{"formula": "Sn4S7Se", "sg": "P3m1", "xc": "PET-MAD-S 1.6+D3(BJ) (machine-learned potential)", "average volume per atom [Å3/atom]": 23.3}
{"formula": "AlCo3YSi", "sg": "P63/mmc, hexagonal", "xc": "PBE", "average volume per atom [Å3/atom]": 14.1}
{"formula": "hexagonal Cu5Gd", "xc": "PBEsol", "average volume per atom [Å3/atom]": 14.4, "experiment": "volume = 14.93 Å³/atom (diffraction)"}
{"formula": "cubic Ba2BiTaO6", "sg": "Fm-3m", "case": "+1% uniaxial strain along [001]", "xc": "PBE", "average volume per atom [Å3/atom]": 16.4}
{"formula": "SnAuCuPd", "sg": "Pmm2, orthorhombic", "case": "-1.2% biaxial strain parallel to (100)", "xc": "PBE", "average volume per atom [Å3/atom]": 16.9}
{"formula": "Nb5ZrN6", "sg": "Cmmm, orthorhombic", "case": "at 12 GPa", "xc": "PBE", "average volume per atom [Å3/atom]": 10.6}
{"formula": "ZnMg5O6", "sg": "Cmmm, orthorhombic", "xc": "LDA", "average volume per atom [Å3/atom]": 9.3}
{"formula": "Al2Ta5TiC4", "sg": "P3m1, trigonal", "xc": "PET-MAD-S 1.6 (machine-learned potential)", "average volume per atom [Å3/atom]": 13.1}